Computed values

MgBi2TiO6 [R-3], +3% biaxial strain in the (0001) plane; DFT-PBEsol; average volume per atom: 12.8 Å³ per atom
alpha-tin(II) selenide [Pnma, orthorhombic]; DFT (LDA); average volume per atom: 25.6 Å³ per atom [expt.: SnSe (Fm-3m): volume = 27.27 Å³/atom (diffraction)]
GaB5N3As3 [P-6m2, hexagonal]; GFN1-xTB (tight binding) (remark: doubtful: it relaxed to a cell whose proportions differ from the given one's by over 8%); average volume per atom: 12.8 Å³ per atom
SnZnO2 [P2_1/m, monoclinic]; PBE+D3(BJ); average volume per atom: 15.1 Å³ per atom
monoclinic Ba2BiTaO6; MACE-MPA-0+D3(BJ) (machine-learned potential); average volume per atom: 16.0 Å³ per atom
GaAlPSb [R3m, rhombohedral]; DFT-PBEsol; average volume per atom: 24.3 Å³ per atom
Mg2ZnO3 [P-3m1, trigonal]; DFT (r2SCAN); average volume per atom: 11.1 Å³ per atom
cubic lanthanum oxide fluoride [F-43m, cubic]; DFT-PBE; average volume per atom: 16.0 Å³ per atom [expt.: LaOF (R-3m): volume = 15.96 Å³/atom (diffraction)]
Mg2CdZnO4 [Pm, monoclinic], (001) in-plane biaxial strain of +1.6%; DFT-PBE; average volume per atom: 13.5 Å³ per atom
Pt3NiAl4 [R3, rhombohedral]; MACE-MPA-0 (machine-learned potential); average volume per atom: 14.2 Å³ per atom
TaNbW2Si8 [Cmmm, orthorhombic], Cmmm configuration, 100% heteroatomic pairs; DFT-PBEsol; average volume per atom: 13.9 Å³ per atom
Sc2GaN3 [P-3m1, trigonal]; SevenNet-l3i5 (machine-learned potential); average volume per atom: 10.9 Å³ per atom